First-principles data

- B1 Co3 (space group Pnma, orthorhombic): r²SCAN mean atomic volume 9.2 Å³ per atom; vs lab value: volume 9.54 Å³/atom (diffraction)
- Cs1 H1 Pd1 (space group Cmcm, orthorhombic): HSE06 theoretical bandgap energy 2.11 eV